DFT results

trigonal Hf2ZrC2N in #164, constrained to the Hf2TaC2N lattice / DFT-PBEsol / ab-plane electron-phonon resistivity at 300 K 7.644 μΩ-cm / c-axis ρe-ph at 300 K 12.16 μΩ-cm / electron-phonon coupling constant λ 0.268 / electron mean free path (EMFP) at 300 K 17.86 nm
Zr2CN in R-3m / DFT-PBEsol / ab-plane electron-phonon resistivity at 300 K 11.77 μΩ-cm / c-axis ρe-ph at 300 K 11.70 μΩ-cm / electron-phonon coupling constant λ 0.448 / electron mean free path (EMFP) at 300 K 9.289 nm
B2 ScRu, ε_biax = +1% in the (001) plane / DFT-PBEsol (remark: doubtful: the k-mesh, or the interpolation on it, may be too coarse) / ab-plane electron-phonon resistivity at 300 K 8.271 μΩ-cm / c-axis ρe-ph at 300 K 8.948 μΩ-cm / electron-phonon coupling constant λ 0.445 / electron mean free path (EMFP) at 300 K 8.777 nm
silver, ε_biax = +1.5% in the (001) plane / DFT-PBEsol (remark: doubtful: the k-mesh, or the interpolation on it, may be too coarse) / ab-plane electron-phonon resistivity at 300 K 1.668 μΩ-cm / c-axis ρe-ph at 300 K 1.668 μΩ-cm / electron-phonon coupling constant λ 0.124 / electron mean free path (EMFP) at 300 K 51.85 nm; vs experimental value: unstrained Ag (Fm-3m): resistivity = 1.59 μΩ cm (DC), electron–phonon coupling constant = 0.1 (empirical, from tunnelling, Tc and specific heat); unstrained Ag (cubic, Fm-3m): resistivity = 1.59 μΩ cm (293 K)
cubic titanium in #225, ε_biax = +1.6% in the (111) plane / DFT (r2SCAN) / ab-plane electron-phonon resistivity at 300 K 43.62 μΩ-cm / c-axis ρe-ph at 300 K 44.29 μΩ-cm / electron-phonon coupling constant λ 1.179 / electron mean free path (EMFP) at 300 K 1.609 nm; vs experimental value: unstrained Ti (P63/mmc): resistivity = 48 μΩ cm (single crystal, along c, 273 K); unstrained Ti (hcp, P63/mmc): electron–phonon coupling constant = 0.38; unstrained Ti (α, hexagonal close-packed, P63/mmc): resistivity = 45.35 μΩ cm (single crystal, in the basal plane, 298 K)
L12 TiPd3, uniaxially strained by -1.6% along [001] / DFT-PBEsol / ab-plane electron-phonon resistivity at 300 K 11.18 μΩ-cm / c-axis ρe-ph at 300 K 12.30 μΩ-cm / electron-phonon coupling constant λ 0.068 / electron mean free path (EMFP) at 300 K 44.72 nm
cubic vanadium in #229, ε_biax = +1% in the (001) plane / DFT-PBEsol / ab-plane electron-phonon resistivity at 300 K 25.11 μΩ-cm / c-axis ρe-ph at 300 K 24.45 μΩ-cm / electron mean free path (EMFP) at 300 K 1.566 nm; vs experimental value: unstrained V (bcc, Im-3m): resistivity = 19 μΩ cm (293 K), resistivity = 19 μΩ cm
hexagonal ReB2 in P63/mmc / DFT-PBEsol / ab-plane electron-phonon resistivity at 300 K 12.09 μΩ-cm / c-axis ρe-ph at 300 K 2.834 μΩ-cm / electron-phonon coupling constant λ 0.219 / electron mean free path (EMFP) at 300 K 18.16 nm
hexagonal close-packed lithium / DFT (r2SCAN) / ab-plane electron-phonon resistivity at 300 K 8.993 μΩ-cm / c-axis ρe-ph at 300 K 9.238 μΩ-cm / electron-phonon coupling constant λ 0.368 / electron mean free path (EMFP) at 300 K 11.61 nm; vs experimental value: Li (Im-3m): resistivity = 8.55 μΩ cm (DC), resistivity = 9.32 μΩ cm (295 K, ideal, residual resistivity subtracted); Li (phase not stated): electron–phonon coupling constant = 0.4 (recommended thermodynamic lambda)
trigonal WMo2 in #164 / DFT-PBEsol / ab-plane electron-phonon resistivity at 300 K 5.443 μΩ-cm / c-axis ρe-ph at 300 K 5.223 μΩ-cm / electron-phonon coupling constant λ 0.365 / electron mean free path (EMFP) at 300 K 13.85 nm
Ta2Si in P-3m1 / DFT-PBEsol / ab-plane electron-phonon resistivity at 300 K 23.93 μΩ-cm / c-axis ρe-ph at 300 K 36.19 μΩ-cm / electron-phonon coupling constant λ 0.508 / electron mean free path (EMFP) at 300 K 6.096 nm; vs experimental value: Ta2Si (C16, I4/mcm): resistivity = 124 μΩ cm; Ta2Si (I4/mcm): resistivity = 124 μΩ cm (293 K)
tetragonal TiTaC2 in #123 / DFT (r2SCAN) / ab-plane electron-phonon resistivity at 300 K 15.79 μΩ-cm / c-axis ρe-ph at 300 K 14.54 μΩ-cm / electron-phonon coupling constant λ 0.530 / electron mean free path (EMFP) at 300 K 6.404 nm
AlB2-type NbB2 in P6/mmm / DFT (r2SCAN) / ab-plane electron-phonon resistivity at 300 K 9.846 μΩ-cm / c-axis ρe-ph at 300 K 9.796 μΩ-cm / electron-phonon coupling constant λ 0.800 / electron mean free path (EMFP) at 300 K 6.716 nm; vs experimental value: resistivity = 12 μΩ cm (C32, hexagonal), resistivity = 12 μΩ cm (298 K, probably sintered sample), electron–phonon coupling constant = 0.36 (polycrystal, by McMillan's formula, McMillan formula from calorimetric Tc and Debye temperature)
trigonal VNbCN in #156, constrained to the HfNbCN lattice / DFT-PBEsol / ab-plane electron-phonon resistivity at 300 K 59.68 μΩ-cm / c-axis ρe-ph at 300 K 54.91 μΩ-cm / electron-phonon coupling constant λ 0.950 / electron mean free path (EMFP) at 300 K 1.903 nm
tetragonal CaRu2P2 in #139, constrained to the LaRu2P2 lattice / DFT-PBEsol / ab-plane electron-phonon resistivity at 300 K 58.35 μΩ-cm / c-axis ρe-ph at 300 K 45.07 μΩ-cm / electron-phonon coupling constant λ 0.902 / electron mean free path (EMFP) at 300 K 3.911 nm
TiAl in P4/nmm, 4 + 4 superlattice / DFT-PBEsol / ab-plane electron-phonon resistivity at 300 K 24.02 μΩ-cm / c-axis ρe-ph at 300 K 66.59 μΩ-cm / electron-phonon coupling constant λ 0.641 / electron mean free path (EMFP) at 300 K 5.862 nm; vs experimental value: TiAl (P4/mmm): resistivity = 31 μΩ cm (295 K)
tetragonal MoGeSi in #129 / DFT-PBEsol (remark: doubtful) / ab-plane electron-phonon resistivity at 300 K 20.81 μΩ-cm / c-axis ρe-ph at 300 K 15.07 μΩ-cm / electron-phonon coupling constant λ 0.096 / electron mean free path (EMFP) at 300 K 29.78 nm
tetragonal HfNbC2 in #123, superlattice with 1/1 periodicity / DFT (r2SCAN) / ab-plane electron-phonon resistivity at 300 K 28.07 μΩ-cm / c-axis ρe-ph at 300 K 17.09 μΩ-cm / electron-phonon coupling constant λ 0.751 / electron mean free path (EMFP) at 300 K 5.025 nm
fluorite-type AuIn2, ε_biax = -0.8% in the (001) plane / DFT (r2SCAN) / ab-plane electron-phonon resistivity at 300 K 7.867 μΩ-cm / c-axis ρe-ph at 300 K 7.543 μΩ-cm / electron-phonon coupling constant λ 0.407 / electron mean free path (EMFP) at 300 K 15.32 nm; vs experimental value: unstrained AuIn2 (Fm-3m): resistivity = 6.3 μΩ cm (273 K)
rock-salt zirconium carbide, ε_biax = +2.25% in the (001) plane / DFT-PBEsol / ab-plane electron-phonon resistivity at 300 K 20.09 μΩ-cm / c-axis ρe-ph at 300 K 17.51 μΩ-cm / electron-phonon coupling constant λ 0.197 / electron mean free path (EMFP) at 300 K 18.47 nm; vs experimental value: unstrained ZrC (Fm-3m): resistivity = 42 μΩ cm (298 K); unstrained ZrC (cubic (A1), Fm-3m): resistivity = 42 μΩ cm
tetragonal ZrScN2 in #123, superlattice with 1/1 periodicity / DFT (r2SCAN) / ab-plane electron-phonon resistivity at 300 K 11.21 μΩ-cm / c-axis ρe-ph at 300 K 10.44 μΩ-cm / electron-phonon coupling constant λ 0.424 / electron mean free path (EMFP) at 300 K 10.46 nm
tetragonal CoRuAl2 in #123, superlattice with 2/2 periodicity / DFT-PBEsol / ab-plane electron-phonon resistivity at 300 K 9.253 μΩ-cm / c-axis ρe-ph at 300 K 12.33 μΩ-cm / electron-phonon coupling constant λ 0.253 / electron mean free path (EMFP) at 300 K 12.42 nm
AlB2-type yttrium diboride in #191, 6 GPa / DFT (r2SCAN) / ab-plane electron-phonon resistivity at 300 K 12.81 μΩ-cm / c-axis ρe-ph at 300 K 14.69 μΩ-cm / electron-phonon coupling constant λ 0.402 / electron mean free path (EMFP) at 300 K 10.48 nm; vs experimental value: YB2 (AlB2 type, P6/mmm) at ambient pressure: resistivity = 39 μΩ cm (single crystal, in the basal plane); YB2 (P6/mmm) at ambient pressure: resistivity = 39 μΩ cm (300 K)
AlB2-type MgB2 in P6/mmm, -0.8% uniaxial strain along [0001] / DFT-PBEsol / ab-plane electron-phonon resistivity at 300 K 5.821 μΩ-cm / c-axis ρe-ph at 300 K 5.096 μΩ-cm / electron-phonon coupling constant λ 0.590 / electron mean free path (EMFP) at 300 K 20.34 nm; vs experimental value: unstrained MgB2 (AlB2 type, P6/mmm): resistivity = 10 μΩ cm (300 K, clean sample); unstrained MgB2 (P6/mmm): resistivity = 9.6 μΩ cm (polycrystal, 300 K), electron–phonon coupling constant = 0.9 (by McMillan's formula, from measured Tc and average phonon energy, mu* = 0.1 assumed)